Calculated properties

At the rev-vdW-DF2 level, Sc3RuAg2 (space group P4/mmm) (ε = +2% along [001], all other strain components zero) shows a density of electronic states g(E) within roughly 0.2 eV on either side of the Fermi level of 0.742 states/eV per atom, a strain energy per atom of 2.727 meV per atom and a uniaxial stress (+ tensile, − compressive) of 2.335 GPa.
According to r2SCAN, LiSrAs (space group P6_3/mmc) has a harmonic mean of the directional hole effective masses of 0.285 mₑ and an optical transition energy (median) of 3.980 eV.
At the PBEsol level, TiW2Ga (space group P4/mmm) shows a lowest Γ-point phonon frequency excluding acoustic modes (imaginary reported as negative) of 148.5 cm-1.
At the PBEsol level, PbSn2ZnSe3S (space group Cm) shows a harmonic mean of the directional hole effective masses of 0.278 mₑ, a G_VRH of 13.24 GPa, a Hill-averaged Young's modulus of 34.64 GPa, a highest zone-center phonon frequency of the computed cell of 229.9 cm-1, a PbSn2ZnS4–PbSn2ZnSe4 mixing energy (Cm endmembers as reference) of 10.26 meV per atom and a ν (Hill average) of 0.308.
According to vdW-DF2, metallic rhodium (space group P6_3/mmc) (under biaxial strain of +2% in the (0001) plane) has a volume per atom of 15.8 Å^3/atom. In experiments on unstrained Rh (Fm-3m), the volume is 13.75 Å³/atom (diffraction).
At the r2SCAN level, Ba2ScO3F (space group P4/nmm) (ε_[001] = -0.8%, uniaxial) shows a strain energy per atom of 0.354 meV per atom and a uniaxial stress (+ tensile, − compressive) of -0.857 GPa.
At the SCAN level, ZrNbB4 (space group Pmmm) (superlattice, 1/1 stacking) shows a heat of formation of -0.86 eV atom⁻¹.
At the r2SCAN level, Sr2AgZn (space group Fm-3m) shows a bulk resistivity at room temperature of 22.5 μΩ cm.